Crystal	Symmetry	observed	Functional	Formation enthalpy [eV/atom]
PbTeO₃	P4₁	-	r²SCAN+rVV10	-1.27
NaNbSi₂O₇·3H₂O	P1	-	r2SCAN meta-GGA	-2.04
ThPtP	P-6m2	-	DFT (PBEsol)	-1.41
CsHS₂O₇	P-1	-	r2SCAN meta-GGA	-1.52
TbAg2Si2	I4/mmm	-	r2SCAN meta-GGA	-0.43
Pt3Al4	P4/mmm	-	r2SCAN meta-GGA	-0.94
TiO₂	Fd-3m	TiO2 (rutile, P42/mnm): formation enthalpy = -912 kJ/mol, or -3.15 eV/atom (298 K)	r2SCAN meta-GGA	-3.13
GeH₂·NH₃·H₂O	P2₁/c	-	r²SCAN+rVV10	-0.43
Ca₂InN	Cmcm	-	r²SCAN+rVV10	-0.87
Li3NbO4	Cmcm	-	r²SCAN+rVV10	-2.60
Cu₃S₂	P6₃/mmc	-	r2SCAN meta-GGA	-0.21
CsInF₄	P4/mbm	-	r2SCAN meta-GGA	-2.94
Ba₂PtTe	Fm-3m	-	r2SCAN meta-GGA	-1.29
Mg4HgIn	Pmmm	-	r2SCAN meta-GGA	-0.12
rock-salt LaS	Fm-3m	formation enthalpy = -455 kJ/mol (298 K, thermochemical tables)	r2SCAN meta-GGA	-2.44
NbZn2Ge	I4/mmm	-	r2SCAN meta-GGA	-0.15
Cu₂ICl	P-3m1	-	r²SCAN+rVV10	-0.34
Fe3ZnC	R-3m	-	r2SCAN meta-GGA	0.09
HfHg	P4/mmm	-	r2SCAN meta-GGA	-0.09
BiCl	C2/m	BiCl (phase not stated): formation enthalpy = -0.679 eV/atom (298 K)	r2SCAN meta-GGA	-0.74
Mg₂CdAsN	P4/mmm	-	r2SCAN meta-GGA	-0.48
LaAl₃	Pm-3m	LaAl3 (P63/mmc): formation enthalpy = -176 kJ/mol (powder, direct calorimetry)	r2SCAN meta-GGA	-0.29
ErSI	Pmmn	-	r²SCAN+rVV10	-2.07
Li₆BeO₄	Cmcm	-	r2SCAN meta-GGA	-2.14